## B2 MnPd (space group No. 221)
PET-OMat-S (machine-learned potential) results
mean atomic volume: 15 Å³/atom
experiment: volume 15.63 Å³/atom (diffraction)

## GeSe2 (space group P-3m1)
optB86b-vdW results
mean atomic volume: 23 Å³/atom

## Ga3P2N (space group Cc)
PET-MAD-S 1.6 (machine-learned potential) results
mean atomic volume: 17 Å³/atom

## tetragonal Pd2CaGe2 (space group No. 139)
PET-OMat-S (machine-learned potential) results
mean atomic volume: 19 Å³/atom

## orthorhombic Au2CaSi2 (space group No. 69)
PBE results
mean atomic volume: 19 Å³/atom
experiment: Au2CaSi2 (I4/mmm): volume 18.70 Å³/atom (diffraction)

## monoclinic MoW2C3 (space group No. 8)
PBEsol results
mean atomic volume: 10 Å³/atom

## 2H-CuGaO2 (space group No. 194)
r2SCAN+D3(BJ)-ATM results
mean atomic volume: 11 Å³/atom
experiment: CuGaO2 (R-3m): volume 11.32 Å³/atom (diffraction)

## SnGeTi2O8 (space group P3)
r2SCAN results
mean atomic volume: 23 Å³/atom

## TiBr4 (space group P2/c)
PET-MAD-S 1.6+D3(BJ) (machine-learned potential) results
mean atomic volume: 30 Å³/atom
experiment: TiBr4 (Pa-3): volume 35.67 Å³/atom (diffraction)

## orthorhombic Mo3WN2 (space group No. 44)
PET-OMAD-S (machine-learned potential) results
mean atomic volume: 12 Å³/atom

## tetragonal AlScN2 (space group No. 123)
PBEsol results
mean atomic volume: 10 Å³/atom

## Cd5Se4S (space group F222)
PET-MAD-S 1.6+D3(BJ) (machine-learned potential) results
mean atomic volume: 28 Å³/atom

## rhombohedral BiSbSe3 (space group No. 160)
PBE+D3(BJ) results
mean atomic volume: 27 Å³/atom

## monoclinic ZnMg3Ge4O12 (space group No. 5)
PBE results
mean atomic volume: 11 Å³/atom

## orthorhombic aluminum tantalate (space group No. 65)
MACE-MPA-0 (machine-learned potential) results
mean atomic volume: 11 Å³/atom
experiment: AlTaO4 (C2/m): volume 11.73 Å³/atom (diffraction)

## Na2MoO4 (space group Fd-3m)
PBEsol results
mean atomic volume: 13 Å³/atom
experiment: volume 13.50 Å³/atom (298 K, diffraction)

## C54 TiGe2 (space group Fddd)
r2SCAN results
mean atomic volume: 16 Å³/atom
experiment: volume 15.97 Å³/atom (diffraction)

## orthorhombic titanium monosilicide (space group No. 65)
PET-OMAD-S (machine-learned potential) results
mean atomic volume: 14 Å³/atom

## monoclinic SnSi4Ge11 (space group No. 6)
r2SCAN+rVV10 results
mean atomic volume: 23 Å³/atom

## trigonal GaAlSb2 (space group No. 156)
PBEsol results
mean atomic volume: 29 Å³/atom

## monoclinic Zn3CdS3Te (space group No. 8)
PBEsol results
mean atomic volume: 23 Å³/atom

## hexagonal MoWN2 (space group No. 187)
PBEsol results
mean atomic volume: 10 Å³/atom

## cubic InCdNb6 (space group No. 200)
PBEsol results
mean atomic volume: 18 Å³/atom

## C14 Laves phase Li2Ca
PBEsol results
mean atomic volume: 27 Å³/atom
experiment: volume 28.97 Å³/atom (diffraction)

## orthorhombic Co2MoTi3 (space group No. 42)
PBE results
mean atomic volume: 14 Å³/atom

## orthorhombic TiNbTaHfO8 (space group No. 35)
PBE results
mean atomic volume: 12 Å³/atom

## wurtzite gallium phosphide
MACE-MPA-0 (machine-learned potential) results
mean atomic volume: 21 Å³/atom
experiment: GaP (F-43m): volume 20.24 Å³/atom (diffraction)

## CoCu (space group R-3m)
EAM (force field) results
mean atomic volume: 11 Å³/atom

## monoclinic Mo2W2Te3SSe4 (space group No. 6)
PET-OMAD-S+D3(BJ) (machine-learned potential) results
mean atomic volume: 20 Å³/atom

## tetragonal Zr2HfN3 (space group No. 139)
PBEsol results
mean atomic volume: 12 Å³/atom

## Zr2N (space group P42/mnm)
rev-vdW-DF2 results
mean atomic volume: 16 Å³/atom

## monoclinic Ni8PdPtCo2 (space group No. 6)
PET-OMat-S (machine-learned potential) results
mean atomic volume: 12 Å³/atom